Computed values

Q: What does DFT (LDA) give for a Ga-on-Si substitution in rhombohedral WSiC2 in R3m, rhombohedral (with 25% gallium)?
A: The near-Fermi-level density of states (DOS, window half-width ≈ 0.4 eV) is 0.336 states/eV per atom.

Q: What does r2SCAN+SOC give for orthorhombic Sc2InN3 in Immm, orthorhombic (remark: doubtful: it includes the strain energy of another functional's geometry)?
A: The E_form is -1.40 eV/atom.

Task: estimate the DFT-PBE result for a (010) slab of orthorhombic titanium monosilicide in Cmmm, orthorhombic (8.4 Å thick).
Answer: surface energy γ 1.16 J/m2

Q: What does DFT-PBEsol give for a (10-10) slab of rhombohedral Sc2CO in R-3m, rhombohedral (5.6 Å thick)?
A: The surface energy γ is 2.84 J/m2.

Q: What does RPBE give for a (11-20) slab of rhombohedral Zn2SSe in R3m, rhombohedral (5.8 Å thick)?
A: The electron affinity χ is 3.44 eV.

Task: estimate the DFT-PBE result for a film, in (110) orientation, of gallium(III) antimonide (slab thickness of about 13 Å).
Answer: ionisation energy 4.48 eV

Task: estimate the DFT-PBEsol result for the (001) surface of rock-salt HfN in Fm-3m (13.5 Å film).
Answer: surface energy γ 1.71 J/m2

Task: estimate the DFT-PBE result for the (111) surface of L12 MnPt3 in Pm-3m (6.7 Å film) (remark: doubtful).
Answer: spin polarization near E_F -2.96 %

Task: estimate the DFT-PBE result for a neutral Pt vacancy in trigonal RhPt2 in P-3m1, trigonal (in-plane biaxial strain of +1.5%, (0001) orientation (pseudocubic {111}), 27-atom simulation cell).
Answer: mean outward displacement of first-shell atoms from the defect site -0.060 angstrom and largest displacement magnitude among host-lattice atoms 0.082 angstrom

Q: What does DFT-PBE give for monoclinic Al4P2AsSb in Cm, monoclinic (remark: without LO-TO splitting)?
A: The highest phonon wavenumber at q = 0 (without LO–TO splitting) is 407 1/cm.

Task: estimate the DFT (LDA) result for rhombohedral Ti2CN in R-3m, rhombohedral.
Answer: cell volume per atom 9.4 A^3/atom

Task: estimate the DFT (LDA) result for a (110) slab of rock-salt stannous telluride in Fm-3m, cubic (13.6 Å thick).
Answer: calculated band gap 0.46 eV
Measurements on bulk SnTe (rock-salt, Fm-3m) find a band gap of 0.3 eV (0 K, direct).

Task: estimate the DFT-PBE result for the (100) surface of Ta2Se in P4/nmm (8.4 Å film).
Answer: mean nearest-neighbour (NN) spacing 2.682 angstrom, film thickness t from the outermost nuclear positions 7.101 angstrom and shortest nearest-neighbor distance 2.610 angstrom

Q: What does DFT (r2SCAN) give for tetragonal HfGeSi2O8 in I-4m2, tetragonal?
A: The a is 6.335 angstrom, the unit cell dimension c is 5.998 angstrom, the crystal density is 6.005 g/cm3, the mean nearest-neighbour (NN) spacing is 1.690 angstrom and the average nearest-neighbor distance around Si (CN = 4) is 1.627 angstrom.

Task: estimate the rSCAN result for a free-standing 2D crystal of rhombohedral InGaSSe in R3m, rhombohedral (2-layer-thick film) (remark: doubtful).
Answer: ionisation energy 6.11 eV

Q: What does DFT-PBEsol give for a (11-20) slab of hexagonal close-packed lutecium (10.5 Å thick) (remark: doubtful: it includes the strain energy of another functional's geometry)?
A: The surface energy γ is 1.26 J/m2.

Task: estimate the vdW-DF-cx result for a (111) slab of antifluorite dipotassium monosulfide (8.3 Å thick).
Answer: electron affinity χ 0.34 eV

Task: estimate the DFT-PBEsol result for trigonal CoPtNi in P3m1, trigonal.
Answer: near-Fermi-level density of states (DOS, window half-width ≈ 0.4 eV) 1.190 states/eV per atom, spin polarization near E_F -63.82 % and maximum spin magnetic moment on a single atom 1.820 μB

Q: What does MACE-MPA-0 (machine-learned potential) give for a La-on-Hf substitution (8-fold site) in orthorhombic Hf3TiO8 in Fmm2, orthorhombic (1/6 substitution)?
A: The substitution energy E_sub is 2.31 eV.

Q: What does BLYP give for a (11-20) slab of hexagonal MoRu in P-6m2, hexagonal (8.2 Å thick) (remark: doubtful: it includes the strain energy of another functional's geometry)?
A: The surface energy γ is 1.92 J/m2.

Q: What does DFT-PBE give for an Al-on-Sn substitution in cubic Sn3SiGe4 in P-43m, cubic (1/12 substitution) (remark: doubtful)?
A: The near-Fermi-level density of states (DOS, window half-width ≈ 0.4 eV) is 0.123 states/eV per atom.

Q: What does PBE0@PBE give for the (100) surface of Li3GaAl2O6 in C2/m (13.0 Å film)?
A: The electron affinity χ is 1.82 eV.

Task: estimate the DFT-PBEsol result for the (110) surface of zinc-blende InP in F-43m (4.2 Å film).
Answer: ionisation energy 5.39 eV
Experimentally, it has an ionisation energy of 5.85 eV ((110) face, photoemission).

Task: estimate the DFT-PBEsol result for a Ge-on-Si substitution in orthorhombic TiNiSi (1/8 substitution).
Answer: substitution energy E_sub 0.50 eV

Q: What does DFT (r2SCAN) give for a (001) slab of NaCl-type scandium monocarbide (18.5 Å thick)?
A: The near-Fermi-level density of states (DOS, window half-width ≈ 0.2 eV) is 0.731 states/eV per atom.

Task: estimate the r2SCAN+D3(BJ)-ATM result for Cs4SnGeICl11 in Cm.
Answer: CBM effective mass 0.56 m0

Q: What does DFT-PBE give for rhombohedral AlBN2 in R3m, rhombohedral?
A: The E_form is -0.93 eV/atom.

Q: What does DFT-PBEsol give for tetragonal sodium tetrahydridoborate in P42/nmc, tetragonal (remark: doubtful)?
A: The a is 4.275 angstrom and the unit cell dimension c is 5.817 angstrom.
Measurements on it find a = 4.332, c = 5.869 Å (10 K, neutron powder diffraction).

Task: estimate the DFT (LDA) result for a (100) slab of β-tin-type indium monoantimonide in I-4m2, tetragonal (11.6 Å thick).
Answer: WF 4.48 eV
When InSb (zinc blende, F-43m) is measured, the work function is 4.77 eV.

Task: estimate the DFT-PBE result for a (001) slab of monoclinic MgHg2 in C2/m, monoclinic (13.5 Å thick) (remark: doubtful: the cells may differ in a second way, such as a distortion that only some of them made, so their differences needn't come from the stated change).
Answer: WF 2.69 eV

Task: estimate the DFT (r2SCAN) result for monoclinic SnGe3Si2N8 in Pm, monoclinic.
Answer: calculated widest DOS gap near the Fermi level E_F 2.736 eV and calculated HOMO-LUMO gap 2.736 eV

Task: estimate the MACE-MPA-0 (machine-learned potential) result for MnP-type nickel monosilicide in Pnma, orthorhombic.
Answer: cell volume per atom 12.1 A^3/atom
When NiSi (Pnma) is measured, the volume is 12.15 Å³/atom (diffraction).